First-principles data

- Sn12Ge11TeO48 [Cmmm]: B3LYP cell volume per atom 11 Å^3/atom
- CsS9Sc6 [P-31m, #162], non-spin-polarized: r²SCAN+rVV10 cell volume per atom 25 Å^3/atom
- SiO2 (silicon(IV) oxide) [C2/m, #12]: r²SCAN+rVV10 cell volume per atom 14 Å^3/atom [measured: SiO2 (P3221): volume 12.56 Å³/atom (diffraction)]
- AuS24Sc23Se24 [P1, #1]: r2SCAN cell volume per atom 22 Å^3/atom
- InLiMg2Te4 [I-4, #82]: HSE06+D3 cell volume per atom 32 Å^3/atom
- Ba2Nb7O8S2 [I4/mmm, #139]: r2SCAN cell volume per atom 15 Å^3/atom
- KNbO2 [P-6m2, #187]: r2SCAN cell volume per atom 13 Å^3/atom
- V3Si [P42/n]: r2SCAN cell volume per atom 13 Å^3/atom [measured: V3Si (Pm-3n): volume 13.15 Å³/atom (diffraction)]
- La2Rh [Pnma]: r2SCAN cell volume per atom 33 Å^3/atom
- AlGa4N5 [I-4m2, #119]: r²SCAN+rVV10 cell volume per atom 11 Å^3/atom
- Bi2NiPb2 [P4bm, #100]: r2SCAN cell volume per atom 27 Å^3/atom
- CaNi [P63/mmc, #194]: r²SCAN+rVV10 cell volume per atom 24 Å^3/atom
- GaO4Pa [P2/c, #13]: r2SCAN cell volume per atom 12 Å^3/atom
- Fe5GaGe2 [I4/mmm, #139]: r2SCAN cell volume per atom 13 Å^3/atom
- K2Na2TlHg2VS8 [P2]: r²SCAN+rVV10 cell volume per atom 25 Å^3/atom
- AlNbCl8 [Cmcm]: r²SCAN+rVV10 cell volume per atom 27 Å^3/atom